DFT results

Crystal, Space group, Case, Functional, Remark, Result, experiment
Heusler LiAg2In, -, -, DFT-PBE, -, lattice constant a 6.636 Å; density 7.671 g/cm³; mean distance to the nearest neighbour 2.873 Å; shortest distance between two atoms 2.873 Å, a = 6.57 Å (diffraction)
Ba2FeNbO6, No. 123, "Ba-site Pb (Pb_{Ba}), substituted fraction x = 1/6", DFT-PBEsol, not the ground state, lattice constant a 3.982 Å; lattice constant c 8.170 Å; mean distance from the doped site to its 12 nearest neighbours 2.870 Å; change in volume per atom -0.573 %, -
PtSn4, Ccce, "Pd substituting for Pt, 16.7% Pd", DFT-PBE, "doubtful: differences from other cells or methods may come from unequal k-meshes, smearings or other settings", lattice constant a 6.534 Å; lattice constant b 11.65 Å; lattice constant c 6.518 Å; change in volume per atom 0.335 %, -
InAlS3, R32, -, DFT-PBEsol, -, lattice constant a 6.315 Å; lattice constant c 16.88 Å, -
W2Mo2S7Se, Cm, "P substituting for S (site 4 of 7), 1 in 14", PBE+D3(BJ), -, lattice constant a 24.66 Å; lattice constant b 3.179 Å; lattice constant c 5.503 Å; mean distance from the doped site to its 3 nearest neighbours 2.413 Å; change in volume per atom -0.774 %, -
perovskite YCrO3, -, -, DFT-PBEsol, not the ground state, lattice constant a 5.525 Å; lattice constant b 7.491 Å; lattice constant c 5.196 Å; density 5.834 g/cm³; mean distance to the nearest neighbour 2.023 Å; shortest distance between two atoms 1.966 Å, "a = 5.52, b = 7.53, c = 5.239 Å (orthorhombic perovskite, 300 K, Pnma setting, neutron powder diffraction, on the paper's own axes), density 5.746 g/cm³ (perovskite, from unit-cell volume)"
zinc-blende HgS, -, -, DFT-r2SCAN, -, lattice constant a 5.938 Å; density 7.379 g/cm³; mean distance to the nearest neighbour 2.571 Å; shortest distance between two atoms 2.571 Å, "a = 5.852 Å (sphalerite, 298 K), density 7.712 g/cm³ (sphalerite, 298 K, X-ray density)"
MoSiC2, P63mc, "N substituting for C (next to 1 Mo and 3 Si), 25% N", DFT-r2SCAN, -, lattice constant a 3.011 Å; lattice constant c 11.46 Å; mean distance from the doped site to its 4 nearest neighbours 1.941 Å; change in volume per atom -3.336 %, -